Simulation summary

formula  symmetry  case  functional  remark  result  experiment
BYNO  Fm$\bar{3}$m, cubic  (001) biaxial strain, ε = +0.8%  PET-OMAD-S (machine-learned potential)  without LO-TO splitting  top optical phonon 777 cm-1  unstrained Ba2YNbO6 (Fm-3m): highest zone-centre phonon 806 cm⁻¹ (powder, Raman)
Al$_5$Cu$_6$Ta  Cmmm, orthorhombic  (001) biaxial strain, ε = +0.8%  HSE06  -  volume 13.8 Å³/atom  -